PdNb2Te6, sheet
functional: DFT-LDA
work function Φ: 4.97 eV

MgCd2ZnS4 (P3m1)
functional: MACE-MPA-0+D3(BJ) (machine-learned potential)
mean atomic volume: 23.1 A^3/atom

Bi3Fe2AlO9 (Cmmm)
functional: PET-OMat-S (machine-learned potential)
lowest zone-center optical phonon frequency (negative if imaginary): -230.7 cm⁻¹

MgSn3O4 (P4mm), at 4 GPa
functional: PBE+D3(BJ)
volumetric strain: -10.13 %

molybdenum ditelluride, sheet
functional: RPBE
VBM depth below vacuum: 4.80 eV

GeSb2Se4, sheet
functional: HSE03
remark: doubtful
CBM depth below vacuum: 4.65 eV

AlBN2 (R3m), at 10 GPa
functional: DFT (PBEsol)
remark: without LO-TO splitting
ω_max(Γ): 1055 cm⁻¹

SnGe4Si7 (Cm)
functional: DFT (r2SCAN)
remark: doubtful: the gap is so narrow that the bands may be inverted
orientationally averaged effective hole mass (harmonic average): 0.178 mₑ

InAlN2 (P3m1), +1% biaxial strain in the (0001) plane
functional: r2SCAN+D3(BJ)
electron effective mass m*: 0.17 mₑ

Li2TaNbO6 (R-3), under uniaxial strain of +0.5% in the [11-20] direction
functional: HSE06@PBE
calculated minimum direct band gap: 4.916 eV

PbSiGe2 (Pmm2), under uniaxial strain of +0.8% in the [100] direction
functional: DFT (PBE)
mean atomic volume: 27.6 A^3/atom

CeIr5 (P6/mmm), at 15 GPa
functional: DFT (PBEsol)
mean atomic volume: 16.2 A^3/atom
experimental value: CeIr5 (P6/mmm) at ambient pressure: volume = 17.43 Å³/atom (diffraction)

Cr3Si-type Mo3Os
functional: PET-OMat-S (machine-learned potential)
remark: without LO-TO splitting
ω_max(Γ): 273 cm⁻¹

Sb4Si3O12 (I-43d)
functional: DFT (r2SCAN)
remark: doubtful: it includes the strain energy of another functional's geometry
heat of formation: -2.21 eV/atom

cesium calcium hydride (Pm-3m), (111) biaxial strain, ε = +1%
functional: GW (G₀W₀@PBE)
calculated minimum direct band gap: 5.351 eV

KNaAl2Te4 (I422), under uniaxial strain of -1.5% in the [001] direction
functional: DFT (PBEsol)
remark: without LO-TO splitting
ω_max(Γ): 339 cm⁻¹

GeSb2SeTe3, sheet, biaxial in-plane strain ε = +1.2%
functional: RPBE
remark: doubtful
CBM depth below vacuum: 4.77 eV

HfTa (Cmmm)
functional: DFT (PBE)
electronic density of states near the Fermi level (within about 0.2 eV): 1.596 states/eV per atom
average electron speed at the Fermi level: 4.254 10⁵ m/s

Na2H2SbI (Pm)
functional: PBE0@PBE
calculated energy band gap: 1.81 eV

V2Mn2O5F7 (C2)
functional: DFT (r2SCAN)
magnetization M: 0.44 μB/atom

Ba3SrBi2O9 (P-3m1)
functional: SevenNet-0 (machine-learned potential)
remark: without LO-TO splitting
ω_max(Γ): 636 cm⁻¹

Mg7La (P4/mmm), (001) biaxial strain, ε = +2%
functional: PBE+D4
density of states at the Fermi energy: 0.493 states/eV per atom
avg. in-plane stress (+ = tension): 0.954 GPa

SnReS3Se (P3m1)
functional: rVV10
density of states at the Fermi energy: 0.401 states/eV per atom
spin polarisation near the Fermi level: 73.29 %
largest on-site spin moment: 0.833 Bohr magnetons

ordered HgSe0.5Te0.5 (P3m1), under uniaxial strain of +2.4% in the [11-20] direction
functional: DFT (PBEsol)
lattice parameter along the a axis: 4.459 angstrom
c: 7.301 angstrom
density: 7.883 g cm⁻³
mean nearest-neighbour distance: 2.699 angstrom
shortest center-to-vertex distance in the Te coordination polyhedron: 2.791 angstrom
largest Te–ligand distance in the first coordination shell: 2.835 angstrom

Li2CuN (P3m1), +3% uniaxial strain along [11-20]
functional: DFT (PBE)
electronic density of states near the Fermi level (within about 0.2 eV): 0.081 states/eV per atom
E(ε) − E(0): 2.809 meV atom⁻¹
tension-positive uniaxial stress: 2.618 GPa

SnZrNb2S8 (P3m1), (0001) biaxial strain, ε = -1.6%
functional: DFT-LDA
electronic density of states near the Fermi level (within about 0.4 eV): 0.328 states/eV per atom

InGaN2 (P3m1), -1.5% uniaxial strain along [1-100]
functional: MACE-MPA-0 (machine-learned potential)
remark: without LO-TO splitting
ω_max(Γ): 638 cm⁻¹

CuInO2 (R3m)
functional: SevenNet-l3i5 (machine-learned potential)
heat of formation: -0.88 eV/atom

6H-silicon carbide (P6_3mc), (0001) biaxial strain, ε = +0.5%
functional: DFT (r2SCAN)
orientationally averaged effective hole mass (harmonic average): 0.569 mₑ
experimental value: unstrained SiC (6H, P63mc): hole mass = 1 m_e (single overall value)

ZrSiO4 (Cmmm), at 3 GPa
functional: DFT (PBEsol)
lowest zone-center optical phonon frequency (negative if imaginary): 122.8 cm⁻¹

wurtzite ZnS (P63mc), +2% biaxial strain in the (0001) plane, other dimensions held
functional: HSE06@PBE
calculated energy band gap: 3.03 eV
experimental value: unstrained ZnS (2H, P63mc): band gap = 3.89 eV

TiZrN2 (P4/mmm)
functional: DFT (PBEsol)
lowest zone-center optical phonon frequency (negative if imaginary): 226.0 cm⁻¹